Q: What does PET-OMAD-S+D3(BJ) (machine-learned potential) give for half-Heusler TiIrAs (F-43m) (+0.5% biaxial strain in the (001) plane)?
A: The strain energy per atom is 0.433 meV/atom and the average in-plane stress (tensile positive) is 0.830 GPa.

Q: What does rSCAN give for HgSb₂S₂Cl₂ (C2/m) (remark: doubtful: it includes the strain energy of another functional's geometry)?
A: The formation energy from the elements is -0.5 eV atom⁻¹.

Q: What does TPSSh give for 2H-AlN?
A: The calculated E_g is 5.1 eV.
Experiment gives AlN (P63mc) a band gap of 6.2 eV (adamantine, 300 K).

Q: What does r2SCAN meta-GGA give for ScCu2Al (Fm-3m)?
A: The volumetric mass density is 5.659 g/cm3, the mean nearest-neighbor separation is 2.667 Å, the cell length a is 6.159 Å and the mean distance between the scandium site and the 8 closest atoms is 2.667 Å.
In experiments on ScCu2Al (Fm-3m), a = 6.199 Å.

Q: What does DFT (PBEsol) give for Ta₂W₂MoN₅ (P3m1) (+2.4% uniaxial deformation along [0001])?
A: The average lateral strain is -0.611 %.

Q: What does HSE06 hybrid DFT give for face-centered cubic Ir (-2.25% uniaxial deformation along [111])?
A: The calculated E_g is 0.0 eV.
As measured, unstrained Ir (fcc, Fm-3m) has a band gap of 0 eV (a metal, no gap).

Task: estimate the HSE06 hybrid DFT result for BeCd₃Te₃Se (R3m).
Answer: V/N 30 A^3/atom

Task: estimate the DFT (PBEsol) result for ScNi₄Ga (F4̄3m).
Answer: mean density of states in a window of roughly ±0.2 eV centred on E_F 0.724 states/eV per atom, VRH shear modulus G 64.55 GPa, polycrystalline Young's modulus (Hill) 172.3 GPa, elastic stiffness coefficient c11 237.5 GPa, elastic stiffness coefficient c12 141.1 GPa and elastic stiffness coefficient c44 78.46 GPa

Task: estimate the DFT (PBEsol) result for ordered Hf₁.₂₅Zr₀.₇₅S (Cm).
Answer: formation energy from the elements -1.1 eV atom⁻¹

Task: estimate the PET-OMAD-S (machine-learned potential) result for W₂IrRh (P4/mmm).
Answer: VRH shear modulus G 160.3 GPa, polycrystalline Young's modulus (Hill) 408.3 GPa, elastic stiffness coefficient c11 604.5 GPa, elastic stiffness coefficient c12 98.47 GPa, elastic stiffness coefficient c13 196.2 GPa and elastic stiffness coefficient c33 518.7 GPa

Task: estimate the DFT (PBEsol) result for CaAl2SnO6 (R3).
Answer: volumetric mass density 4.977 g/cm3, mean nearest-neighbor separation 1.936 Å, cell length a 5.166 Å, unit-cell edge length c 13.37 Å and mean distance between the aluminum site and the 6 closest atoms 1.937 Å

Task: estimate the HSE06 hybrid DFT result for ordered NbW₀.₅Mo₀.₅ (P4mm).
Answer: formation energy from the elements -0.1 eV atom⁻¹

Task: estimate the PET-OMat-S (machine-learned potential) result for Zr₄Sn₂CN (P3̄m1) (remark: without LO-TO splitting).
Answer: highest phonon wavenumber at q = 0 (without LO–TO splitting) 561 cm⁻¹

Q: What does HSE06+D3 give for SiBr4 (I-42m)?
A: The calculated direct gap E_g,dir is 5.749 eV.

Task: estimate the PET-MAD-S 1.6 (machine-learned potential) result for YScN2 (R3m).
Answer: lowest zone-center optical phonon frequency (negative if imaginary) 70.62 cm⁻¹

Task: estimate the GW (G0W0@r2SCAN) result for Ca₂Ga₂Se₅ (P3̄m1) (in the unit cell of Ca₂Al₂Se₅).
Answer: calculated direct gap E_g,dir 1.420 eV